DFT results

hexagonal Ti2Se [P63/mmc] by SevenNet-0 (machine-learned potential) => cell volume per atom 18.2 Å3/atom [measured: Ti2Se (Pnnm): volume = 16.46 Å³/atom (diffraction)]
Ga5As4Sb [R3m], at 1.5 GPa by r2SCAN meta-GGA => calculated VBM–CBM gap 0.16 eV
CrB-type ScSi [Cmcm], -1% uniaxial strain along [010] by r2SCAN meta-GGA => lowest zone-center optical phonon frequency (negative if imaginary) 195.2 cm⁻¹
rhombohedral SnPbAgNaCl6 [R3] by DFT (PBEsol) => ΔEf -1.12 eV atom⁻¹
ZrIrAuZn [I-4m2] by HSE06 hybrid DFT => lowest zone-center optical phonon frequency (negative if imaginary) 99.83 cm⁻¹
orthorhombic Fe2MnGd2 [Immm] by DFT (PBEsol) => net spin moment 2.60 μB per atom
tetragonal bismuth orthoniobate (BiNbO4) [I41/a] by DFT (PBEsol) => lowest zone-center optical phonon frequency (negative if imaginary) 70.85 cm⁻¹, mean high-frequency relative permittivity 6.468, orientationally averaged refractive index in the long-wavelength limit 2.543, extraordinary minus ordinary refractive index -0.142
monoclinic In5Al7Ru4 [Cm] by HSE06 hybrid DFT => calculated VBM–CBM gap 0.00 eV
monoclinic GaIn3Se2S2 [Cm], at 3 GPa by r²SCAN+D3(BJ) => longest Se bond length in the first coordination shell 2.694 angstrom, volume strain εV -9.998 %
Ti2Au [I4/mmm] by DFT (PBEsol) => bulk modulus B 150 GPa
tetragonal Cu4Al2Ca [I4/mmm], on the lattice of CaMg2Cu4 by DFT (PBEsol) => phonon contribution to the basal-plane electrical resistivity at room temperature 14.23 μΩ-cm, phonon resistivity ρph parallel to c at room temperature 22.25 μΩ-cm, λep 0.415, conduction-electron mean free path at room temperature 8.722 nm
Zn6ZrO8 [Fm-3m] by rigid-ion Morse (force field) (remark: without LO-TO splitting) => highest-frequency Γ mode without LO–TO splitting 914 cm⁻¹
tetragonal MgBaSbF [P4/nmm] by HSE06 hybrid DFT => calculated minimum direct band gap 1.773 eV
CaMgSbH [P4/nmm] by mBJ => electron effective mass m* 0.40 m_e
WAl5 [R32], +2.4% uniaxial strain along [1-100] by r2SCAN meta-GGA (remark: without LO-TO splitting) => highest-frequency Γ mode without LO–TO splitting 415 cm⁻¹
trigonal In4P2NSb [P3m1] by DFT (PBEsol) => lowest zone-center optical phonon frequency (negative if imaginary) 28.44 cm⁻¹
monoclinic Nb2InAlO8 [P2] by DFT (PBEsol) => ΔEf -2.57 eV atom⁻¹
monoclinic AgBS2 [Cc], at 4 GPa by r²SCAN0 => calculated minimum direct band gap 2.619 eV
AlN [F-43m], -1% uniaxial strain along [110] by HSEsol => calculated VBM–CBM gap 4.42 eV [measured: unstrained AlN (zincblende, F-43m): band gap = 5.34 eV]
orthorhombic Pd3Zr3TiHf2Mg3 [Cmm2] by PET-OMat-S (machine-learned potential) => G_VRH 33.89 GPa, Hill-averaged Young's modulus 88.78 GPa, largest normal-mode wavenumber at the simulation cell's Brillouin-zone center 242.6 cm⁻¹, enthalpy of mixing ΔH_mix from the P4mm end members MgHfZrPd and MgTiZrPd 5.604 meV atom⁻¹, Voigt-Reuss-Hill Poisson ratio ν_VRH 0.310, vL (polycrystal) 4.056 km s⁻¹
In2TeSe [P-6m2] by optPBE-vdW => elastic stiffness constant C44 6.54 GPa, Voigt-Reuss-Hill Poisson ratio ν_VRH 0.272
cubic Ga2Fe [Fm-3m] by DFT (PBEsol) (remark: not the ground state; doubtful) => polycrystalline transverse sound velocity 2.420 km s⁻¹, θD from the mean sound velocity 330.6 K
BaCdAg2Zn [F222] by BEEF-vdW => ΔEf -0.23 eV atom⁻¹
orthorhombic InAu4Lu [Cmmm] by HSE06 hybrid DFT => density of states N(E) averaged over approximately EF ± 0.2 eV 0.268 states/eV per atom